Calculated properties

DFT (PBE) gives Hf2P2S in P-3m1 a V/N of 19.2 Å3/atom.
DFT-LDA gives Hg₂Ti₃Zr₃ in R32 (+2% biaxial strain in the (10-10) plane) a V/N of 18.9 Å3/atom.
r2SCAN meta-GGA gives AlIrRuTi in P4mm (-1% uniaxial strain along [110]) a min. optical phonon freq. at Γ (imag. as negative) of 141.6 cm⁻¹.
rev-vdW-DF2 gives MoNbSe₄ in P-6m2 an average DOS within approximately ±0.2 eV of the Fermi level of 0.491 states/eV per atom.
DFT (PBEsol) gives Al₂PAs in R3m (-1% biaxial strain in the (0001) plane) a min. optical phonon freq. at Γ (imag. as negative) of 84.07 cm⁻¹ and an average electronic part of the relative permittivity of 8.868.
Stillinger-Weber (force field) gives ZnCdSSe in Pmm2 (+2.4% uniaxial strain along [010]) a V/N of 24.0 Å3/atom.
PBEsol+D3(BJ) predicts that RbBr in Pm-3m (+2% biaxial strain in the (001) plane, other dimensions held) (remark: without LO-TO splitting) has a top zone-centre optical mode of 82 cm⁻¹. Measurements on RbBr (Fm-3m) find a highest zone-centre phonon of 88 cm⁻¹ (film, far-infrared transmission).
DFT-LDA gives CoNiSi2 in P21 (+1% uniaxial strain along [001]) a V/N of 10.5 Å3/atom.
LAK gives VTaN₂ in Pmm2 a V/N of 10.0 Å3/atom.
DFT (PBEsol) predicts that a sheet of AsVSe4 (on the lattice of AsNbSe4) has an average DOS within approximately ±0.2 eV of the Fermi level of 0.369 states/eV per atom.
WC predicts that Tl₂ClBr in P4/mmm has a C33 of 50.00 GPa, a C44 of 11.60 GPa, an isotropic Poisson ratio (VRH) of 0.322, a vL (polycrystal) of 2.513 km/s, a polycrystalline transverse sound velocity of 1.288 km/s and a Debye temperature derived from elastic moduli of 140.8 K.
DFT (PBEsol) gives KGe₂Br₅ in I4/mcm (on the lattice of KSn2Br5) (remark: doubtful) a me* of 0.35 m0.
DFT (PBEsol) predicts that TaBiSe₄ in Cmmm has a length of lattice vector a of 9.265 Å, a b lattice parameter of 9.358 Å, a length of lattice vector c of 3.807 Å, a density ρ of 7.101 g/cm3 and a mean nearest-neighbour distance of 2.598 Å.
RPBE predicts that WVZrC₂ in R3m (remark: doubtful: it includes the strain energy of another functional's geometry) has a formation energy of -0.39 eV per atom.
DFT (PBE) predicts that Fe₄TaSc in P-6m2 (no spin) (remark: doubtful: it includes the strain energy of another functional's geometry) has an energy relative to the ferromagnetically initialized state of 102.3 meV per Fe atom.
GFN1-xTB (tight binding) predicts that Bi2TeSe in P3m1 has an isotropic shear modulus μ (Hill approximation) of 17.79 GPa, a VRH Young's modulus of 48.80 GPa, a C11 of 93.51 GPa, a C12 of 46.83 GPa, a C13 of 54.63 GPa and a C33 of 74.07 GPa.
DFT (PBE) predicts that Pb₆SSe₅ in P2/m (remark: doubtful) has a hole effective mass (harmonic mean over directions) of 0.131 m0.
DFT-LDA predicts that GaIn₃Te₄ in I-42m has a min. optical phonon freq. at Γ (imag. as negative) of -31.46 cm⁻¹.
DFT (PBE) predicts that Ga₃Al₃Sb₃Bi₂As in Cm (at 1.5 GPa) has a longest Al–neighbour distance in the first coordination sphere of 2.745 Å and a ΔV/V of -3.186 %.
r2SCAN+rVV10 predicts that LuYSi₂O₇ in C2/m (-1.5% biaxial strain in the (100) plane, other dimensions held) has a hole effective mass (harmonic mean over directions) of 2.785 m0.
DFT (PBE) gives ZrRbCsF₆ in P-3m1 (P-3m1 order with 0% unlike pairs) a configurational energy (P3m1 ordering taken as zero) of -1.808 meV/atom.
revPBE+D3(BJ) gives demicheleite-(Br) (BiSBr) in Pnma (+2% biaxial strain in the (010) plane) (remark: doubtful) a hole effective mass (harmonic mean over directions) of 1.054 m0.
DFT (PBE) gives GaAlP2 in P3m1 (remark: without LO-TO splitting) a top zone-centre optical mode of 425 cm⁻¹.
r2SCAN+D3(BJ) gives NbV₂C₃ in P-3m1 a V/N of 9.6 Å3/atom.